DFT results

| crystal | symmetry | case | functional | remark | result | measured |
|---|---|---|---|---|---|---|
| RuNi5 | No. 59 | - | CHGNet 0.3.0 (machine-learned potential) | - | volume per atom 11.3 Å^3/atom | - |
| Hf6C5 | No. 166 | neutral Hf vacancy (site 3 of 3), 33-site supercell | DFT-PBEsol | - | N(E) within ~0.4 eV of E_F 0.335 states/eV per atom | - |
| CoSn | - | slab model of the (10-10) surface, roughly 10 Å in thickness, outermost Sn sites occupied by Si | DFT-r2SCAN | doubtful: the cell isn't fully relaxed | N(E) within ~0.2 eV of E_F 0.658 states/eV per atom; DOS spin polarization near E_F -10.74 %; largest single-site spin moment (m_max) 1.131 μB | - |
| VSn3SSe7 | No. 6 | atomically thin sheet, 2-layer slab | rVV10 | - | net magnetization 0.05 μ_B/atom | - |
| ZrVTe4 | No. 10 | atomically thin sheet, 1L | r²SCAN+D3(BJ) | - | net magnetization 0.26 μ_B/atom | - |
| Ti3AlC | No. 221 | Mg-on-Al substitution, 1/8 substitution | DFT-PBEsol | - | substitutional energy 1.17 eV | - |
| Nb6WZn | I4/mmm | neutral Nb vacancy (8-fold site), 32-atom cell | DFT-r2SCAN | - | average outward relaxation of the first-neighbor shell around the defect -0.052 Å; greatest distance moved by any host atom 0.072 Å | - |
| Mg3Y2Lu2Co2 | No. 10 | - | PET-OMat-S (machine-learned potential) | - | volume per atom 23.3 Å^3/atom | - |
| CaLa2Ru(100) surface | No. 12 | 6.3 Å thick film | DFT-r2SCAN | - | N(E) within ~0.2 eV of E_F 0.796 states/eV per atom | - |
| In4Ga3P6As | No. 160 | B-on-Ga substitution (site 1 of 3), 1/9 substitution | DFT (LDA) | - | calculated gap between the highest occupied and lowest unoccupied levels 0.034 eV | - |
| InBNP(010) surface | No. 8 | 4.5 Å thick film | vdW-DF2 | - | ionization potential (IP) 5.05 eV | - |
| Zr5RuFe4(110) surface | No. 123 | 6.7 Å thick film | DFT-PBEsol | - | net magnetization 0.30 μ_B/atom | - |
| YFeAl4(001) surface | No. 51 | 6.7 Å thick film | DFT-r2SCAN | - | work function 3.68 eV | - |
| FePt3 | I4/mmm | (100) surface, 5.8 Å film | DFT (LDA) | - | net magnetization 1.03 μ_B/atom | - |
| WReS4 | No. 59 | atomically thin sheet, 2-layer slab | DFT-HSE06 | - | calculated band-gap energy 0.00 eV | - |
| Heusler YAu2In | No. 225 | - | DFT-r2SCAN | - | unit-cell parameter a 6.951 Å; mass per unit volume 11.82 g/cc; average distance from each atom to its closest neighbor 3.010 Å; separation of the closest pair of atoms 3.010 Å | a = 6.905 Å (diffraction) |
| Ga6PAs4Sb | Cm | Ge substituting for Ga (site 1 of 6), 1 in 18 | DFT-HSE06 | - | calculated maximum gap around the Fermi energy 0.818 eV; calculated gap between the highest occupied and lowest unoccupied levels 0.000 eV | - |
| Fe5Co2Pt2Ni | P4mm | (110) surface, 5.7 Å film | DFT-r2SCAN | - | surface energy per unit area 2.32 J m-2 | - |
| ε-GaSe | - | Sn-on-Se substitution (site 1 of 2), 1/16 substitution | HLE17 | doubtful | calculated maximum gap around the Fermi energy 0.499 eV | undoped GaSe (P-6m2): band gap 2.0 eV (300 K) |
| Hf2PdSi2 | No. 12 | - | DFT-HSE06 | - | N(E) within ~0.2 eV of E_F 0.301 states/eV per atom | - |
| Li6AsPS2Se6 | No. 8 | - | CAM-B3LYP | doubtful: it includes the strain energy of another functional's geometry | energy relative to the composition-weighted average of Li3PSSe3 and Li3AsSSe3 in their Cm forms 0.556 meV atom⁻¹ | - |
| ordered Mg0.5Cd0.5S0.75Se0.25 | No. 156 | Cl-on-S substitution (site 2 of 3), 1/12 substitution | DFT-r2SCAN | - | unit-cell parameter a 4.162 Å; unit cell dimension c 13.57 Å; doped-site bond distance d_avg, averaged over the 4 nearest neighbours 2.739 Å; atomic volume change ΔΩ/Ω_0 2.329 % | - |
| BaMoFeP2 | I-4m2 | (100) surface, 7.7 Å film | PBEsol+DMFT | - | maximum dynamically screened moment of a d shell in the paramagnetic state 1.909 μB; instantaneous d-shell moment (maximum over sites) 2.288 μB | - |
| HfFeGe(001) surface | No. 129 | 12.4 Å thick film | DFT-r2SCAN | - | work function 3.55 eV | - |
| cubic K2SiF6 | No. 225 | - | SevenNet-l3i5 (machine-learned potential) | - | formation energy per atom -3.19 eV atom⁻¹ | formation enthalpy -2966 kJ/mol (cubic) |
| Ir3Co | P-6m2 | (11-20) surface, 5.4 Å film | DFT-r2SCAN | - | net magnetization 0.85 μ_B/atom | - |
| SrRhZnIn | No. 160 | Ir-on-Rh substitution, 1/8 substitution | DFT-r2SCAN | - | N(E) within ~0.4 eV of E_F 0.511 states/eV per atom | - |
| La2AuGe | No. 123 | neutral La-on-Au antisite defect, 32 atoms per supercell, pure elements as reference | optPBE-vdW | doubtful: it includes the strain energy of another functional's geometry | defect formation enthalpy ΔH_f 2.75 eV | - |
| Sn3S5Se | No. 157 | atomically thin sheet, 2-layer slab | r²SCAN+D3(BJ)-ATM+SOC | doubtful | ionization potential (IP) 6.76 eV | - |
| Cs3CuF6 | No. 2 | neutral F vacancy (site 3 of 3), 30-site supercell | DFT-PBEsol | - | total magnetic moment per cell 5 μB; largest single-site spin moment (m_max) 1.090 μB | - |
| ZrTaC2 | - | slab model of the (010) surface, roughly 9 Å in thickness, outermost Ta sites occupied by W | DFT-HSE06 | doubtful: this k-mesh is coarse for a metal | work function 3.35 eV | - |
| D03 Ta3W | Fm-3m | - | DFT-r2SCAN | - | N(E) within ~0.2 eV of E_F 1.001 states/eV per atom; ⟨v_F⟩ 6.381 10⁵ m/s | - |